First-principles data

Calculations on half-Heusler FeSbV with PET-OMat-S (machine-learned potential) yield a directionally averaged lattice thermal conductivity κL at 300 K of 19.18 W/(m K) and a κl,avg (300 K, no isotope scattering) of 19.32 W/(m K). When it is measured, the thermal conductivity is 13 W/(m K) (300 K).
With PET-OMAD-S (machine-learned potential), we obtain for Al₂MgO₄ spinel (-1% uniaxial strain along [001]) a directionally averaged lattice thermal conductivity κL at 300 K of 30.48 W/(m K), a lattice thermal conductivity perpendicular to the c axis at 300 K of 30.30 W/(m K), a lattice thermal conductivity in the c direction at 300 K of 30.85 W/(m K) and a κl,avg (300 K, no isotope scattering) of 30.85 W/(m K). When unstrained Al2MgO4 (spinel, Fd-3m) is measured, the thermal conductivity is 0.15 W/(cm K), or 15 W/(m K) (single crystal, 298 K), the thermal conductivity is 14.6 W/(m K) (298 K) and the thermal conductivity is 14.6 W/(m K) (300 K).
Calculations on KPZn in P6̄m2 with PET-MAD-S 1.6 (machine-learned potential) yield a directionally averaged lattice thermal conductivity κL at 300 K of 7.506 W/(m K), a lattice thermal conductivity perpendicular to the c axis at 300 K of 9.810 W/(m K), a lattice thermal conductivity in the c direction at 300 K of 2.899 W/(m K) and a κl,avg (300 K, no isotope scattering) of 7.882 W/(m K).
Calculations on SSeZn₂ in P4̄m2 with PET-OMat-S (machine-learned potential) yield a directionally averaged lattice thermal conductivity κL at 300 K of 15.42 W/(m K), a lattice thermal conductivity perpendicular to the c axis at 300 K of 15.79 W/(m K), a lattice thermal conductivity in the c direction at 300 K of 14.69 W/(m K) and a κl,avg (300 K, no isotope scattering) of 16.11 W/(m K).
With PET-OMat-S (machine-learned potential), we obtain for zincblende SeZn (at 1.5 GPa) a directionally averaged lattice thermal conductivity κL at 300 K of 18.12 W/(m K) and a κl,avg (300 K, no isotope scattering) of 19.07 W/(m K). Experimentally, SeZn (F-43m) at ambient pressure has a thermal conductivity of 18 W/(m K) (polycrystal, CVD).
Calculations on marcasite-type As₂Ru in Pnnm with PET-MAD-S 1.6 (machine-learned potential) yield a directionally averaged lattice thermal conductivity κL at 300 K of 32.30 W/(m K) and a κl,avg (300 K, no isotope scattering) of 35.48 W/(m K). In the lab, it shows a thermal conductivity of 16 W/(m K) (polycrystal, 295 K, laser flash).
With PET-MAD-S 1.6+D3(BJ) (machine-learned potential), we obtain for zincblende BeS in F4̄3m a directionally averaged lattice thermal conductivity κL at 300 K of 176.5 W/(m K) and a κl,avg (300 K, no isotope scattering) of 193.3 W/(m K).
Calculations on BGeLiO₄ in I4̄ (+1.6% biaxial strain in the (001) plane) with PET-OMat-S (machine-learned potential) yield a directionally averaged lattice thermal conductivity κL at 300 K of 14.86 W/(m K), a lattice thermal conductivity perpendicular to the c axis at 300 K of 15.19 W/(m K), a lattice thermal conductivity in the c direction at 300 K of 14.19 W/(m K) and a κl,avg (300 K, no isotope scattering) of 15.37 W/(m K).
Calculations on antifluorite K₂S (+2% uniaxial strain along [111]) with PET-OMat-S (machine-learned potential) yield a directionally averaged lattice thermal conductivity κL at 300 K of 2.704 W/(m K), a lattice thermal conductivity perpendicular to the c axis at 300 K of 2.743 W/(m K), a lattice thermal conductivity in the c direction at 300 K of 2.626 W/(m K) and a κl,avg (300 K, no isotope scattering) of 2.720 W/(m K).
Calculations on zincblende SZn with DFT-PBEsol yield a directionally averaged lattice thermal conductivity κL at 300 K of 44.78 W/(m K) and a κl,avg (300 K, no isotope scattering) of 52.00 W/(m K). Experiment gives SZn (F-43m) a thermal conductivity of 27 W/(m K) (m-SZn grade).
With PET-OMat-S (machine-learned potential), we obtain for AgAlO₂ in P6₃/mmc (at 4 GPa) a directionally averaged lattice thermal conductivity κL at 300 K of 42.42 W/(m K), a lattice thermal conductivity perpendicular to the c axis at 300 K of 45.45 W/(m K), a lattice thermal conductivity in the c direction at 300 K of 36.34 W/(m K) and a κl,avg (300 K, no isotope scattering) of 43.04 W/(m K).
With PET-OMAD-S (machine-learned potential), we obtain for CaF₂ in Fm3̄m a directionally averaged lattice thermal conductivity κL at 300 K of 8.867 W/(m K) and a κl,avg (300 K, no isotope scattering) of 8.912 W/(m K). Experiment gives it a thermal conductivity of 9.7 W/(m K).
Calculations on rocksalt FLi (at 6 GPa) with DFT-PBEsol yield a directionally averaged lattice thermal conductivity κL at 300 K of 24.61 W/(m K) and a κl,avg (300 K, no isotope scattering) of 24.89 W/(m K). Experiment gives FLi (Fm-3m) at ambient pressure a thermal conductivity of 14.2 W/(m K) (295 K, experimental value quoted from Sirdeshmukh's Alkali Halides handbook).
Calculations on zincblende AlAs (at 0.5 GPa) with DFT-PBEsol yield a directionally averaged lattice thermal conductivity κL at 300 K of 74.09 W/(m K) and a κl,avg (300 K, no isotope scattering) of 74.09 W/(m K). In experiments on AlAs (zincblende, F-43m) at ambient pressure, the thermal conductivity is 91 W/(m K) (298 K).
Calculations on Ruddlesden-Popper Ba₂O₄Sn in I4/mmm with PET-MAD-S 1.6 (machine-learned potential) yield a directionally averaged lattice thermal conductivity κL at 300 K of 6.322 W/(m K), a lattice thermal conductivity perpendicular to the c axis at 300 K of 6.996 W/(m K), a lattice thermal conductivity in the c direction at 300 K of 4.974 W/(m K) and a κl,avg (300 K, no isotope scattering) of 6.366 W/(m K).
Calculations on cubic F₂Sr in Fm3̄m (-1.5% biaxial strain in the (110) plane) with PET-OMAD-S (machine-learned potential) yield a directionally averaged lattice thermal conductivity κL at 300 K of 8.881 W/(m K) and a κl,avg (300 K, no isotope scattering) of 8.894 W/(m K). As measured, unstrained F2Sr (Fm-3m) has a thermal conductivity of 0.1 W/(cm K).
With DFT-PBEsol, we obtain for cubic InP in F4̄3m a directionally averaged lattice thermal conductivity κL at 300 K of 67.84 W/(m K) and a κl,avg (300 K, no isotope scattering) of 68.60 W/(m K). In experiments on InP (F-43m), the thermal conductivity is 68 W/(m K) (300 K, handbook value).
With PET-OMat-S (machine-learned potential), we obtain for antifluorite Na₂S in Fm3̄m a directionally averaged lattice thermal conductivity κL at 300 K of 4.509 W/(m K) and a κl,avg (300 K, no isotope scattering) of 4.518 W/(m K).
With PET-OMat-S (machine-learned potential), we obtain for β-cristobalite O₂Si in I4̄2d (at 4 GPa) a directionally averaged lattice thermal conductivity κL at 300 K of 27.05 W/(m K), a lattice thermal conductivity perpendicular to the c axis at 300 K of 28.58 W/(m K), a lattice thermal conductivity in the c direction at 300 K of 23.97 W/(m K) and a κl,avg (300 K, no isotope scattering) of 27.14 W/(m K). In the lab, O2Si (amorphous, fused quartz) at ambient pressure shows a thermal conductivity of 1.34 W/(m K). In the lab, O2Si (quartz, P3121) at ambient pressure shows a thermal conductivity of 6.19 W/(m K) (in the basal plane, 323 K) and a thermal conductivity of 12.1 W/(m K) (single crystal, along c, 298 K).
With PET-MAD-S 1.6 (machine-learned potential), we obtain for KLaO₂ in R3̄m a directionally averaged lattice thermal conductivity κL at 300 K of 4.800 W/(m K), a lattice thermal conductivity perpendicular to the c axis at 300 K of 6.019 W/(m K), a lattice thermal conductivity in the c direction at 300 K of 2.362 W/(m K) and a κl,avg (300 K, no isotope scattering) of 4.815 W/(m K).
Calculations on Ge₅Si in P3m1 (+0.75% biaxial strain in the (11-20) plane) with PET-OMAD-S (machine-learned potential) yield a directionally averaged lattice thermal conductivity κL at 300 K of 30.89 W/(m K), a lattice thermal conductivity perpendicular to the c axis at 300 K of 33.31 W/(m K), a lattice thermal conductivity in the c direction at 300 K of 26.05 W/(m K) and a κl,avg (300 K, no isotope scattering) of 34.34 W/(m K).
With DFT-PBEsol, we obtain for OSe₃Zn₄ in P4̄3m a directionally averaged lattice thermal conductivity κL at 300 K of 7.274 W/(m K) and a κl,avg (300 K, no isotope scattering) of 7.526 W/(m K).
Calculations on half-Heusler AsLiZn in F4̄3m (-1% biaxial strain in the (001) plane) with PET-OMat-S+D3(BJ) (machine-learned potential) yield a directionally averaged lattice thermal conductivity κL at 300 K of 9.176 W/(m K), a lattice thermal conductivity perpendicular to the c axis at 300 K of 9.111 W/(m K), a lattice thermal conductivity in the c direction at 300 K of 9.305 W/(m K) and a κl,avg (300 K, no isotope scattering) of 9.414 W/(m K).
With PET-OMAD-S (machine-learned potential), we obtain for layered alpha-AlLiO₂ a directionally averaged lattice thermal conductivity κL at 300 K of 19.81 W/(m K), a lattice thermal conductivity perpendicular to the c axis at 300 K of 25.54 W/(m K), a lattice thermal conductivity in the c direction at 300 K of 8.347 W/(m K) and a κl,avg (300 K, no isotope scattering) of 20.39 W/(m K). In experiments on AlLiO2 (P41212), the thermal conductivity is 13.5 W/(m K) (300 K, experimental value quoted from Ortiz et al.).